Calculated properties

With DFT-HSE06, we obtain for Sb_{S} (5-fold site) in orthorhombic BaLaAgS3 [Cmcm] (1 out of 18) (remark: doubtful) a calculated largest energy gap near the Fermi level of 1.138 eV. Calculations on a neutral Si-on-Li antisite in Li4Ca3Si2N6 [C2/m] (30-atom cell) with DFT-HSE06 yield a calculated largest energy gap near the Fermi level of 2.017 eV and a calculated energy separation between the highest filled and lowest empty states of 0.000 eV. With HISS, we obtain for O_{F} (site 2 of 6) in a sheet of ZnBi2F12 (2.78% O doping) a calculated largest energy gap near the Fermi level of 5.219 eV, a calculated energy separation between the highest filled and lowest empty states of 5.219 eV, a net μ_spin per cell of 1 μB and a largest atomic spin magnetic moment of 0.911 μB. With r2SCANh, we obtain for Rh_{Mg} (4-fold site) in trigonal Mg3Nb6O11 [P-3m1] (1 out of 6) (remark: doubtful: a missing or small moment may come from starting with too little spin, or none) a calculated largest energy gap near the Fermi level of 1.036 eV, a calculated energy separation between the highest filled and lowest empty states of 1.036 eV, a net μ_spin per cell of 3 μB and a largest atomic spin magnetic moment of 2.182 μB. With r2SCANh, we obtain for rhombohedral KCrSeTe [R3m] a calculated largest energy gap near the Fermi level of 1.200 eV, a calculated energy separation between the highest filled and lowest empty states of 1.200 eV and a largest atomic spin magnetic moment of 3.317 μB. Calculations on neutral V_{Pb} (site 1 of 3) in monoclinic Pb3Sn3Se2Te4 [Cm] (36-site supercell) with DFT-HSE06 yield a calculated largest energy gap near the Fermi level of 0.635 eV and a calculated energy separation between the highest filled and lowest empty states of 0.000 eV. Calculations on Bi_{Mg} in tetragonal Mg2CuAlSe4 [I-42m] (1 out of 8) with DFT-HSE06 yield a calculated largest energy gap near the Fermi level of 1.568 eV, a calculated energy separation between the highest filled and lowest empty states of 0.368 eV, a net μ_spin per cell of 1 μB and a largest atomic spin magnetic moment of 0.307 μB. With GW (G0W0 from r2SCAN), we obtain for Ni_{Mn} in triclinic MnBiAsO5 [P-1] (1 out of 4) a calculated largest energy gap near the Fermi level of 3.735 eV and a calculated energy separation between the highest filled and lowest empty states of 3.735 eV. Calculations on Y substituting for In in delafossite CuInO2 [R-3m] (1 in 7) with DFT-HSE06 yield a calculated largest energy gap near the Fermi level of 2.001 eV and a calculated energy separation between the highest filled and lowest empty states of 2.001 eV. With BEEF-vdW, we obtain for neutral Cs_{Rb} in cubic Cs2RbGaF6 [Fm-3m] (40-site supercell) a calculated largest energy gap near the Fermi level of 6.669 eV and a calculated energy separation between the highest filled and lowest empty states of 6.669 eV. With DFT-HSE06, we obtain for a neutral Pb-on-Bi antisite (site 2 of 3) in PbBi3Fe3TiO12 [P1] (40-atom cell) (remark: not the ground state) a calculated largest energy gap near the Fermi level of 1.159 eV, a calculated energy separation between the highest filled and lowest empty states of 0.985 eV, a net μ_spin per cell of 29 μB and a largest atomic spin magnetic moment of 3.990 μB. Calculations on P_{Al} in orthorhombic RuAl2 [Fddd] (1 out of 32) with DFT-HSE06 yield a calculated largest energy gap near the Fermi level of 0.665 eV and a calculated energy separation between the highest filled and lowest empty states of 0.000 eV. When undoped RuAl2 (Fddd) is measured, the band gap is 0.3 eV (polycrystal, 95% dense, Arrhenius fit of resistivity above 500 K). Calculations on monoclinic TiGa2F8 [C2/m] with DFT-HSE06 yield a calculated largest energy gap near the Fermi level of 3.169 eV and a calculated energy separation between the highest filled and lowest empty states of 3.169 eV. With DFT-HSE06, we obtain for Cd_{Mg} in tetragonal ordered Mg0.2Hg0.4Zn0.4Se [I-4m2] (1 out of 5) a calculated largest energy gap near the Fermi level of 1.262 eV and a calculated energy separation between the highest filled and lowest empty states of 1.262 eV. With DD-PBE0, we obtain for Au_{Ag} (3-fold site) in monoclinic Ag2SiS3 [P21/c] (1 out of 8) a calculated largest energy gap near the Fermi level of 2.783 eV and a calculated energy separation between the highest filled and lowest empty states of 2.783 eV. With DFT-HSE06, we obtain for Sc_{Ti} in gadolinium titanate pyrochlore (1 out of 8) (remark: doubtful: the k-mesh, or the interpolation on it, may be too coarse) a calculated largest energy gap near the Fermi level of 4.138 eV and a calculated energy separation between the highest filled and lowest empty states of 0.000 eV. Experimentally, undoped Gd2Ti2O7 (cubic pyrochlore, Fd-3m) has a band gap of 3.5 eV. With N12-SX, we obtain for As_{N} in beta-strontium cyanamide (1 out of 16) a calculated largest energy gap near the Fermi level of 3.761 eV and a calculated energy separation between the highest filled and lowest empty states of 3.761 eV. Calculations on triclinic Zn6S5Se [P1] with DD-r2SCANH yield a calculated largest energy gap near the Fermi level of 3.323 eV and a calculated energy separation between the highest filled and lowest empty states of 3.323 eV. With DFT-HSE06, we obtain for In_{Ge} in CaIrO3-type magnesium metagermanate (25% In doping) a calculated largest energy gap near the Fermi level of 3.123 eV, a calculated energy separation between the highest filled and lowest empty states of 0.000 eV, a net μ_spin per cell of 1 μB and a largest atomic spin magnetic moment of 0.216 μB. In experiments on undoped MgGeO3 (Pbca), the optical gap is 5.68 eV (polycrystal, 295 K, diffuse reflectance). Calculations on neutral V_{P} (site 2 of 5) in monoclinic Ga3Al3P5Sb [Cm] (36-site supercell) with MS0 yield a calculated largest energy gap near the Fermi level of 0.317 eV and a calculated energy separation between the highest filled and lowest empty states of 0.000 eV. Calculations on Co_{W} in tetragonal tungsten trioxide [P-421m] (1 out of 8) with DFT-HSE06 yield a calculated largest energy gap near the Fermi level of 0.895 eV, a calculated energy separation between the highest filled and lowest empty states of 0.624 eV, a net μ_spin per cell of 3 μB and a largest atomic spin magnetic moment of 1.073 μB. As measured, undoped WO3 (phase not stated) has a band gap of 2.8 eV (indirect, approximate). Calculations on As_{S} (site 3 of 3) in orthorhombic Cu2HgSnS4 [Pmn21] (12.5% As doping) with DFT-HSE06 yield a calculated largest energy gap near the Fermi level of 0.465 eV and a calculated energy separation between the highest filled and lowest empty states of 0.000 eV. Measurements on undoped Cu2HgSnS4 (I-42m) find an optical gap of 0.9 eV (at an unstated temperature). Calculations on In_{Ge} in cubic Sr2ZrGeO6 [Fm-3m] (1 out of 4) with DFT-HSE06 (remark: doubtful: the cell's symmetry or starting geometry may have kept it from a lower structure) yield a calculated largest energy gap near the Fermi level of 5.415 eV, a calculated energy separation between the highest filled and lowest empty states of 0.000 eV, a net μ_spin per cell of 1 μB and a largest atomic spin magnetic moment of 0.112 μB. With DD-RSH-CAM, we obtain for N_{O} (site 4 of 5) in rhombohedral ordered Mg0.2Zn0.8O [R3m] (6.67% N doping) (remark: doubtful) a calculated largest energy gap near the Fermi level of 2.859 eV, a net μ_spin per cell of 1 μB and a largest atomic spin magnetic moment of 0.574 μB. Experimentally, Mg0.2Zn0.8O (alloy, wurtzite, P63mc) has an optical gap of 3.75 eV (film, 300 K, nominal composition, Mg fraction 0.1725 by EDX, Tauc plot of absorption).